* 2H-LiNbS2, pressurized to 8 GPa: HSE06@PBE calculated band gap Eg 1.09 eV
* NaBiO2 (P4mm, tetragonal), pressurized to 5 GPa: GGA-PBE volume strain εV -14.29 %
* ordered Ge0.375Si0.625 (Amm2, orthorhombic): LDA (remark: without LO-TO splitting) highest Γ-point phonon frequency 483 1/cm
* InAlP2 (P-4m2), -0.5% uniaxial strain along [110]: GGA-PBE softest optical mode frequency at q = 0 (negative if unstable) 101.1 1/cm
* Zn6STe5 (Cm, monoclinic), under biaxial strain of -1% in the (010) plane: GGA-PBE maximum distance from Te to its first-shell neighbors 2.682 Å, out-of-plane strain normal to (010) 0.799 %
* double perovskite Cs2NaScCl6 (Fm-3m, cubic): GGA-PBEsol cell volume per atom 28.2 Å^3/atom
* Y6ScInN8 (C2/m), +3% uniaxial strain along [100]: GGA-PBEsol cell volume per atom 13.9 Å^3/atom
* MnFeCo2Ni4 (Pmm2): GGA-PBE lattice constant a 3.574 Å, unit-cell parameter b 4.997 Å, c-axis lattice parameter 5.026 Å, ρ_calc 8.573 g/cm³, average nearest-neighbour interatomic distance 2.485 Å, shortest Co–X distance (X in the first shell) 2.469 Å
* ordered In0.5Ga0.5N (P3m1, trigonal): WC calculated band gap Eg 0.31 eV; vs observed: In0.5Ga0.5N (alloy, wurtzite, P63mc): band gap = 1.75 eV (film, 295 K, optical absorption)
* L12 SnPd3 (Pm-3m): MACE-MPA-0 (machine-learned potential) K0 148 GPa
* willemite-II Si3N4 (I-43d), at 4 GPa: SevenNet-0 (machine-learned potential) softest optical mode frequency at q = 0 (negative if unstable) 256.3 1/cm
* ordered AlP0.5As0.5 (R3m, rhombohedral), under biaxial strain of +1.2% in the (0001) plane: PET-OMat-S (machine-learned potential) energy relative to the unstrained structure 3.272 meV/atom, average in-plane stress (tensile positive) 1.926 GPa
* α-FeSO4 (Cmcm), spins alternating (010) planes: GGA-PBE maximum local spin moment 3.309 μ_B, total energy with respect to the ferromagnetically initialised solution -16.56 meV per Fe atom; vs observed: FeSO4 (orthorhombic, Cmcm): ordered moment = 4.1 μB (for Fe, 4.2 K)
* HfMo3N4 (P2/m): GGA-PBE lattice constant a 5.002 Å, unit-cell parameter b 2.927 Å, c-axis lattice parameter 5.747 Å, ρ_calc 10.31 g/cm³, average nearest-neighbour interatomic distance 2.195 Å, conventional unit-cell parameter β 90.20 deg
* PbCdS2 (P3m1, trigonal), pressurized to 1.5 GPa: HSE calculated band gap Eg 1.82 eV
* CdZnTe2 (P3m1), -0.8% uniaxial strain along [1-100]: SevenNet-l3i5 (machine-learned potential) cell volume per atom 32.9 Å^3/atom